Computed values

Formula, Space group, Functional, Volume [Å³/atom], experiment
ThCr2Si2-type Fe₂ErGe₂, -, SevenNet-l3i5 (machine-learned potential), 15.9, -
CsO₃Cl, "R3m, #160", AM05, 20.3, "volume 19.67 Å³/atom (298 K, diffraction)"
PtSr₂I, "P2₁/m, #11", DFT-r2SCAN, 33.0, -
germanium monosulfide, "Amm2, #38", r2SCAN+rVV10, 21.2, GeS (Pnma): volume 20.48 Å³/atom (diffraction)
Zn2GaPN4, Pmn21, DFT-r2SCAN, 10.6, -
Ga₅Co₆Fe, "Cmmm, #65", DFT-PBEsol, 11.4, -
NiCu6Ge, Amm2, SevenNet-l3i5 (machine-learned potential), 12.0, -
AlTi₃P, "Cmcm, #63", BEEF-vdW, 16.8, -